Computed values

Crystal	Space group	Case	Theory	Result	observed
rutile germanium dioxide	-	-	DFT-PBEsol	volume 9.4 Å³/atom	volume 9.23 Å³/atom (diffraction)
CaMn$_{2}$O$_{9}$Ta$_{2}$	Cmc2$_{1}$, No. 36	-	PBE+U	lattice constant a 24.02 Å; lattice constant b 5.490 Å; lattice constant c 5.472 Å	-
C$_{3}$GeO$_{8}$	C2, No. 5	-	DFT-PBEsol	mean electron mass 0.88 m_e	-
vacancy-ordered double perovskite cesium hexachlorostannate	-	-2% biaxial strain in the (001) plane	DFT-PBE	volume 33.6 Å³/atom	unstrained Cs2SnCl6 (Fm-3m): volume 30.97 Å³/atom (diffraction)